Computed values

At the DFT-r2SCAN level, In$_{2}$AlGaAs$_{2}$Sb$_{2}$ (Pm) (+1.5% (001) biaxial strain) shows a ΔE vs. the undeformed cell of 4.578 meV per atom and a mean biaxial stress (tension positive) of 1.679 GPa.
According to DFT-HSE06, IrNiSn$_{4}$ (P4/mmm) has a V/N of 20.5 A^3/atom.
At the DFT-r2SCAN level, B1 burnt lime (at a pressure of 8 GPa) shows a static relative permittivity of 12.1. As measured, CaO (Fm-3m) at ambient pressure has a static permittivity of 11.1 (infrared dielectric response).
According to DFT-r2SCAN, La$_{4}$N$_{3}$ (I4/mmm) has a basal-plane resistivity due to electron-phonon scattering at room temperature of 33.77 μΩ·cm, a ρ$_{c}$ (phonon-limited, 300 K) of 58.50 μΩ·cm, a λ$_{e}$-ph of 0.530 and an average distance an electron travels between collisions at room temperature of 4.877 nm.
At the DFT-PBEsol level, Zn$_{2}$PtAg (P4/mmm) shows a V/N of 14.6 A^3/atom.
At the DFT-PBEsol level, Pt$_{3}$Rh (Pm-3m) shows an E$_{f}$ of -0.01 eV per atom.
According to DFT-HSE06, Cs$_{2}$LiAgThO$_{4}$ (Cm) (with the lattice vectors of Rb$_{2}$LiAgThO$_{4}$) has a calculated band gap of 3.94 eV.
According to DFT (LDA), Ge$_{2}$In$_{2}$STe$_{4}$ (P-3m1) (with the lattice vectors of Sn$_{2}$In$_{2}$STe$_{4}$) has a calculated band gap of 0.00 eV.
At the DFT-r2SCAN level, ZnCdHg$_{2}$Te$_{4}$ (P-42m) shows an E$_{f}$ of -0.37 eV per atom.
According to DFT-r2SCAN, HfZr$_{2}$Co$_{3}$Ni$_{3}$Ga$_{3}$ (Imm2) has an electronic density of states near the Fermi level (within about 0.4 eV) of 0.263 states/eV per atom, a spin polarization P close to the Fermi level of 36.76 % and a max. atomic spin moment m$_{s}$ of 1.504 μ_B.
According to DFT-PBEsol, KNa$_{5}$H$_{4}$F$_{2}$ (Cm) has a B$_{0}$ of 27 GPa.
At the TPSS level, ordered Cd$_{0.6}$Hg$_{0.4}$Se (R3m) (remark: doubtful: it includes the strain energy of another functional's geometry) shows an E$_{f}$ of -0.43 eV per atom.